DFT results

Compound; Space group; System; Theory; Remark; Result; experiment
SnI2O3S2; P3121; -; TM; -; hole effective mass (harmonic mean over directions) 1.271 m₀; -
monoclinic C12H16CdN2O8; C2/m, No. 12; -; HSE06+D3(BJ); -; atomic volume 9.6 Å³ per atom; volume 9.86 Å³/atom (293 K, diffraction)
orthorhombic Fe2MnSi3; Cmmm, No. 65; -; HSE; -; "near-Fermi-level density of states (DOS, window half-width ≈ 0.2 eV) 0.238 states/eV per atom; spin polarisation near the Fermi level 13.37 %; maximum local spin moment 2.862 μ_B"; -
Pt3Pb3STe5; Cm; -; PET-OMat-S (machine-learned potential); without LO-TO splitting; highest optical phonon frequency at Γ 234 cm⁻¹; -
BaZn2Si; R3m; -; HSE; -; elastic-constant Debye temperature T_D 266.0 K; -
SiCl4; I-43m; at 1 GPa; GW (G0W0@HSE06); -; theoretical smallest valence-to-conduction band gap at the same k-point 9.986 eV; -
rhombohedral HgCsN3O6; R3, No. 146; -1.5% biaxial strain in the (0001) plane; r²SCAN; doubtful; hole effective mass (harmonic mean over directions) 1.335 m₀; -
hexagonal InZnLa; P63mc, No. 186; -; LAK; -; near-Fermi-level density of states (DOS, window half-width ≈ 0.2 eV) 0.124 states/eV per atom; -
triclinic NiGeO2; P1, No. 1; at 2 GPa; GGA-PBEsol; -; "longest O–X distance (X = first-shell neighbor) 2.056 angstrom; volume change -7.513 %"; -
AgGa2S3Cl; Cm; -; PET-MAD-S 1.6 (machine-learned potential); -; atomic volume 23.5 Å³ per atom; -
triclinic Fr5BrClI3; P1, No. 1; Cm order with 42% unlike pairs; r2SCANh; doubtful: it includes the strain energy of another functional's geometry; E − E(Cm order, 37% unlike pairs) -0.151 meV per atom; -
Mo2CoGe; F-43m; -; r²SCAN; -; "near-Fermi-level density of states (DOS, window half-width ≈ 0.2 eV) 0.601 states/eV per atom; Fermi velocity averaged over the Fermi surface 3.379 10⁵ m/s; spin polarisation near the Fermi level 33.20 %; maximum local spin moment 1.294 μ_B"; -
rhombohedral InLiKAs; R3m, No. 160; -; r²SCAN; -; hole effective mass (harmonic mean over directions) 0.529 m₀; -
orthorhombic MoNb2O8; Cmm2, No. 35; on the lattice of V2MoO8; GGA-PBEsol; -; theoretical bandgap energy 1.41 eV; -
trigonal Pb2RaP2; P-3m1, No. 164; -; r²SCAN; -; "volumetric mass density 7.191 g cm⁻³; mean nearest-neighbor separation 2.877 angstrom; length of lattice vector a 5.173 angstrom; unit cell dimension c 6.998 angstrom; average nearest-neighbor distance at the 4-coordinate Pb site 2.959 angstrom"; -
orthorhombic tungsten dioxide; Pbcn, No. 60; -; r²SCAN; -; atomic volume 11.0 Å³ per atom; WO2 (P21/c): volume 11.09 Å³/atom (diffraction)